DFT results

revPBE predicts that Ba2GdInTe5 [Cmc21] has a mean atomic volume of 39.1 Å³ per atom. As measured, Ba2GdInTe5 (Cmc21) has a volume of 35.32 Å³/atom (153 K, diffraction).
PBEsol gives Li2In2SiSe6 [Cc, No. 9] a mean atomic volume of 24.9 Å³ per atom. When it is measured, the volume is 25.07 Å³/atom (296 K, diffraction).
BLYP gives spinel cadmium dichromium tetraoxide a mean atomic volume of 12.0 Å³ per atom. In experiments on it, the volume is 11.34 Å³/atom (diffraction).
AM05 gives Rh2TiSn [I4/mmm] a mean atomic volume of 15.2 Å³ per atom.
rev-vdW-DF2 predicts that gaspéite (nickelous carbonate) has a mean atomic volume of 9.0 Å³ per atom. As measured, NiCO3 (R-3c) has a volume of 9.05 Å³/atom (diffraction).
B3LYP gives beta-NaFeO2-type lithium indium disulfide a mean atomic volume of 23.8 Å³ per atom. When LiInS2 (Pna21) is measured, the volume is 22.43 Å³/atom (diffraction).
B3LYP gives orthorhombic yttrium barium cuprate a mean atomic volume of 13.9 Å³ per atom. Experiment gives Ba2YCu3O7 (Pmmm) a volume of 13.24 Å³/atom (diffraction).
HSE06+D3 predicts that BaMn2As2 (barium manganese arsenide) [I4/mmm, No. 139] has a mean atomic volume of 22.8 Å³ per atom.